{"compound": "BaAlGeH", "space_group": "P3m1", "system": "+1.6% uniaxial strain along [0001]", "method": "DFT-PBEsol", "average volume per atom [A^3/atom]": 21, "measured": "unstrained BaAlGeH (P3m1): volume 21.32 Å³/atom (300 K, diffraction)"}
{"compound": "rock salt AsY", "space_group": "#225", "method": "DFT-PBE", "average volume per atom [A^3/atom]": 25, "measured": "volume 24.21 Å³/atom (diffraction)"}
{"compound": "Si3Sn", "space_group": "#156", "system": "+1% biaxial strain in the (0001) plane", "method": "GFN1-xTB (tight binding)", "average volume per atom [A^3/atom]": 24}
{"compound": "B2 CaCd", "space_group": "#221", "method": "PET-OMAD-S (machine-learned potential)", "average volume per atom [A^3/atom]": 27}
{"compound": "LaNi2P2", "space_group": "#139", "method": "AM05", "average volume per atom [A^3/atom]": 15, "measured": "volume 15.47 Å³/atom (diffraction)"}
{"compound": "fcc Zr", "method": "optB88-vdW", "average volume per atom [A^3/atom]": 23, "measured": "Zr (Im-3m): volume 23.72 Å³/atom (diffraction)"}
{"compound": "rock salt SrTe", "space_group": "#225", "method": "DFT-PBE", "average volume per atom [A^3/atom]": 38}
{"compound": "rock salt HNa", "system": "at 3 GPa", "method": "DFT-PBEsol", "average volume per atom [A^3/atom]": 12, "measured": "HNa (Fm-3m) at ambient pressure: volume 14.53 Å³/atom (diffraction)"}
{"compound": "AlCTi3", "space_group": "#221", "system": "-2.25% biaxial strain in the (001) plane", "method": "PET-OMAD-S (machine-learned potential)", "average volume per atom [A^3/atom]": 14}
{"compound": "rhombohedral LaNiO3", "method": "DFT-PBEsol", "average volume per atom [A^3/atom]": 11, "measured": "volume 11.25 Å³/atom (diffraction)"}
{"compound": "Ru3Cu", "space_group": "P-6m2", "method": "DFT-PBEsol", "average volume per atom [A^3/atom]": 13}
{"compound": "hcp La", "method": "DFT (r2SCAN)", "average volume per atom [A^3/atom]": 38, "measured": "La (Fm-3m): volume 37.13 Å³/atom (diffraction)"}
{"compound": "HfVMoC2", "space_group": "R3m", "method": "PET-OMat-S (machine-learned potential)", "average volume per atom [A^3/atom]": 12}
{"compound": "β-cristobalite SiO2", "space_group": "I-42d", "system": "+1% uniaxial strain along [001]", "method": "DFT-PBEsol", "average volume per atom [A^3/atom]": 15, "measured": "unstrained SiO2 (P3121): volume 12.56 Å³/atom (diffraction)"}
{"compound": "perovskite KO3Ta", "system": "-0.75% biaxial strain in the (001) plane", "method": "PET-MAD-S 1.6 (machine-learned potential)", "average volume per atom [A^3/atom]": 13, "measured": "unstrained KO3Ta (Pm-3m): volume 12.69 Å³/atom (298 K, diffraction)"}
{"compound": "AgMo3", "space_group": "#123", "method": "DFT-PBE", "average volume per atom [A^3/atom]": 16}